| Formula | Symmetry | Case | Functional | Remark | Result | experiment |
|---|---|---|---|---|---|---|
| Ag2 Ca1 Ge1 S4 | I222 | - | HSE06 hybrid DFT | without LO-TO splitting | maximum zone-center phonon frequency (no LO-TO splitting) 393 cm⁻¹ | - |
| BiAsSe | C2/m | - | DFT-LDA | - | wavenumber of the lowest-lying optical phonon at the Brillouin zone centre (negative if imaginary) -40.62 cm⁻¹ | - |
| alpha-TiAu | - | +0.8% uniaxial strain along [001] | HSE06 hybrid DFT | - | wavenumber of the lowest-lying optical phonon at the Brillouin zone centre (negative if imaginary) 104.8 cm⁻¹ | - |
| L21 MnCo2Al | - | - | HSE12s | doubtful; without LO-TO splitting | maximum zone-center phonon frequency (no LO-TO splitting) 270 cm⁻¹ | - |
| Cd7 S2 Se3 Te2 | R3m | - | r2SCAN meta-GGA | - | cell volume per atom 29.5 A^3/atom | - |
| NiAu3 | P63/mmc | - | DFT (PBEsol) | - | cell volume per atom 15.4 A^3/atom | - |
| Al1 Ga1 Ir2 | Fm-3m | - | r2SCAN meta-GGA | - | cell volume per atom 13.6 A^3/atom | - |
| MgCuIn | F-43m | - | DFT-LDA | - | bulk modulus B 72 GPa | - |
| Lu2CrO6 | I-42m | on the lattice of Lu2MoO6 | HSE06 hybrid DFT | - | computed lowest direct bandgap 3.971 eV | - |
| TiAs2O6H2 | P-3 | - | evGW0@r²SCAN | - | computed E_gap 5.35 eV | - |
| Ra2 S3 Sr1 | Immm | - | r2SCAN meta-GGA | - | static dielectric constant κ 14.0 | - |
| Rh3CuNi4 | P4/mmm | - | r2SCAN meta-GGA | - | D_calc 10.42 g/cm^3; average distance from each atom to its closest neighbor 2.545 Å; a-axis lattice constant 2.610 Å; c lattice constant 14.19 Å; mean distance between the nickel site and the 8 closest atoms 2.561 Å | - |
| Ba2SrNa | P4mm | on the lattice of Ba2SrCa | r2SCAN meta-GGA | - | in-plane ρ_0 × λ (⊥ c) 24.30 10⁻¹⁶ Ω m²; ρλ figure of merit for c-axis transport 38.58 10⁻¹⁶ Ω m² | - |
| Al5 Ga2 P4 Sb3 | R3m | +1.5% biaxial strain in the (11-20) plane | DFT (PBEsol) | - | cell volume per atom 24.3 A^3/atom | - |
| Ge1 Pd1 Ti1 | F-43m | - | GLLB-SC | - | computed E_gap 0.80 eV | - |
| Ba3 Lu4 O9 | R32 | +2% biaxial strain in the (0001) plane | AM05 | - | computed lowest direct bandgap 3.057 eV | unstrained Ba3 Lu4 O9 (R3): band gap = 5.64 eV (powder, diffuse reflectance) |
| zinc indate | Cmcm | - | HSE06 hybrid DFT | - | computed E_gap 2.30 eV | - |
| Ga2 N1 P1 | R3m | - | r2SCAN meta-GGA | without LO-TO splitting | maximum zone-center phonon frequency (no LO-TO splitting) 640 cm⁻¹ | - |
| Hg2Cd2SeTe3 | Amm2 | - | DFT (PBEsol) | - | bulk modulus B 43 GPa | - |
| Hf2TiS5Se | Cm | +1.5% uniaxial strain along [100] | rVV10 | - | cell volume per atom 22.4 A^3/atom | - |
| I2 Sn3 Te2 | C2/m | - | HSE06 hybrid DFT | - | average bond length from Te to its 5 closest atoms 3.131 Å | - |
| Ta3W | Immm | - | EAM (force field) | - | cell volume per atom 17.4 A^3/atom | - |
| As1 Cd1 In1 S1 | R3m | - | WC | doubtful: the gap is so narrow that the bands may be crossed or inverted | computed E_gap 0.09 eV | - |
| LaAuO2 | R-3m | - | optPBE-vdW | - | cell volume per atom 19.8 A^3/atom | - |
| scandium orthoaluminate | R32 | - | PET-OMAD-S (machine-learned potential) | - | Voigt–Reuss–Hill shear modulus 104.1 GPa; VRH Young's modulus 267.3 GPa; c11 369.1 GPa; c12 157.1 GPa; c13 128.0 GPa; c33 304.2 GPa | ScAlO3 (perovskite, Pnma): shear modulus = 140 GPa (isotropic aggregate value) |
| In1 N8 Sc7 | P4/mmm | - | PBE0 | - | computed E_gap 1.75 eV | - |
| Al1 B2 N3 | P6_3mc | at 12 GPa | DFT (PBEsol) | - | computed lowest direct bandgap 4.839 eV | - |
| VGeBi | I4mm | - | PET-OMAD-S (machine-learned potential) | - | Voigt–Reuss–Hill shear modulus 42.66 GPa; VRH Young's modulus 110.4 GPa; c11 165.7 GPa; c12 88.57 GPa; c13 61.14 GPa; c33 97.01 GPa | - |
| Br3 Cl1 Cs1 In1 Rb2 | Pm | +1.6% biaxial strain in the (001) plane, other dimensions held | SevenNet-l3i5 (machine-learned potential) | - | strain-induced change in total energy 1.642 meV/atom; mean in-plane stress (negative in compression) 0.359 GPa | - |
| SrCaSn | F-43m | - | RPA@r²SCAN | - | enthalpy of formation -0.68 eV atom⁻¹ | - |
| Nb1 Ta1 W2 | Fm-3m | - | PET-OMAD-S (machine-learned potential) | - | cell volume per atom 16.5 A^3/atom | - |
| Al2 Mo5 Ru1 | P-4m2 | - | rev-vdW-DF2 | - | mean density of states in a window of roughly ±0.2 eV centred on E_F 0.586 states/eV per atom | - |